DFT results

| formula | space group | case | theory | remark | result | expt. |
|---|---|---|---|---|---|---|
| hcp Cd | P63/mmc | -0.75% biaxial strain in the (10-10) plane | PBE | - | mean Fermi velocity 12.28 10⁵ m/s; Drude plasma energy (mean over directions) 8.114 eV; resistivity times mean free path, ρλ (mean over directions) 11.02 10⁻¹⁶ Ω m²; mean in-plane stress, positive in tension -0.736 GPa | - |
| fcc Ag | - | - | r2SCAN | - | mean Fermi velocity 14.69 10⁵ m/s; Drude plasma energy (mean over directions) 9.341 eV; resistivity times mean free path, ρλ (mean over directions) 8.502 10⁻¹⁶ Ω m² | plasma energy = 9.2 eV (optical constants) |
| Al3Sc | Pm-3m, No. 221 | cell parameters taken from RhAl3 | PW91 | doubtful | mean Fermi velocity 8.535 10⁵ m/s | - |
| B2 AlCo | Pm-3m, No. 221 | - | optB88-vdW | doubtful | mean Fermi velocity 2.862 10⁵ m/s | - |
| nickeline (AsNi) | P63/mmc, No. 194 | (0001) plane strained biaxially by -2% | PBEsol | doubtful | mean Fermi velocity 5.787 10⁵ m/s | - |
| hcp Re | P63/mmc | - | PBEsol | - | mean Fermi velocity 5.568 10⁵ m/s; shear modulus (Hill average) 187.2 GPa; Young's modulus (Hill average) 485.9 GPa; elastic constant C11 663.4 GPa; elastic constant C12 303.4 GPa; elastic constant C13 241.5 GPa | shear modulus = 180 GPa (polycrystal), Young's modulus = 460 GPa (hcp, 293 K), C11 = 612.5 GPa (single crystal, 298 K), C12 = 277 GPa (hexagonal, single crystal, 293 K, ultrasonic), C13 = 207.8 GPa (hexagonal, single crystal, 298 K) |
| AgCu2Ni | I4/mmm, No. 139 | - | r2SCAN | - | mean Fermi velocity 6.117 10⁵ m/s; shear modulus (Hill average) 48.16 GPa; Young's modulus (Hill average) 131.1 GPa; elastic constant C11 191.4 GPa; elastic constant C12 135.0 GPa; elastic constant C13 143.9 GPa | - |
| AgCu2In | P-6m2, No. 187 | - | PBE | doubtful | mean Fermi velocity 9.774 10⁵ m/s | - |
| B2 IrAl | Pm-3m | - | PBEsol | - | mean Fermi velocity 4.583 10⁵ m/s; shear modulus (Hill average) 100.4 GPa; Young's modulus (Hill average) 265.5 GPa; elastic constant C11 331.6 GPa; elastic constant C12 208.6 GPa; elastic constant C44 139.4 GPa | - |
| SrSi | Cmcm | - | optB88-vdW | doubtful | mean Fermi velocity 3.739 10⁵ m/s | - |
| Ni3Si | Pm-3m | -0.8% uniaxial strain along [111] | PBEsol | - | mean Fermi velocity 1.668 10⁵ m/s; Drude plasma energy (mean over directions) 1.841 eV; Drude plasma energy (in the basal plane) 1.836 eV; Drude plasma energy (along c) 1.851 eV; resistivity times mean free path, ρλ (mean over directions) 24.44 10⁻¹⁶ Ω m²; resistivity times mean free path, ρλ (in the basal plane) 24.73 10⁻¹⁶ Ω m² | - |
| AlLaSi | P-6m2, No. 187 | cell parameters taken from SrAlSi | PBEsol | - | mean Fermi velocity 4.245 10⁵ m/s; Drude plasma energy (mean over directions) 2.685 eV; Drude plasma energy (in the basal plane) 2.776 eV; Drude plasma energy (along c) 2.492 eV; resistivity times mean free path, ρλ (mean over directions) 37.17 10⁻¹⁶ Ω m²; resistivity times mean free path, ρλ (in the basal plane) 35.11 10⁻¹⁶ Ω m² | unstrained AlLaSi (I41md): plasma energy = 1.49 eV (single crystal, 295 K, infrared reflectivity) |
| Au2CuIn | P3m1, No. 156 | - | r2SCAN | - | mean Fermi velocity 10.02 10⁵ m/s | - |
| L12 Ga3Sc | Pm-3m, No. 221 | - | PBE | doubtful | mean Fermi velocity 6.986 10⁵ m/s | - |
| SiPt | Pmma | - | PBEsol | doubtful | mean Fermi velocity 6.479 10⁵ m/s | - |
| hcp Mg | P63/mmc | - | r2SCAN | doubtful | mean Fermi velocity 9.232 10⁵ m/s | - |
| NiAs-type PV | P63/mmc, No. 194 | - | PBEsol | doubtful | mean Fermi velocity 2.521 10⁵ m/s | - |
| AlCuPt2 | P4/mmm, No. 123 | - | LDA | doubtful | mean Fermi velocity 5.919 10⁵ m/s | - |
| Pd2CuIn | P-6m2 | on the lattice of Ag2CuIn | PBE | - | mean Fermi velocity 5.583 10⁵ m/s | - |
| AuCu3-type In3Y | - | under 8 GPa pressure | r2SCAN | doubtful | mean Fermi velocity 6.843 10⁵ m/s | - |
| NiPtRu2 | P-6m2, No. 187 | - | PBEsol | - | mean Fermi velocity 3.107 10⁵ m/s; shear modulus (Hill average) 107.5 GPa; Young's modulus (Hill average) 288.2 GPa; elastic constant C11 473.0 GPa; elastic constant C12 225.2 GPa; elastic constant C13 206.9 GPa | - |
| CNb | P63/mmc, No. 194 | - | SCAN | doubtful | mean Fermi velocity 4.433 10⁵ m/s | - |
| CuAl2 | P-3m1 | - | PBE | doubtful | mean Fermi velocity 9.413 10⁵ m/s | - |
| AuCu3-type YSn3 | Pm-3m | - | PBE | - | mean Fermi velocity 6.887 10⁵ m/s | - |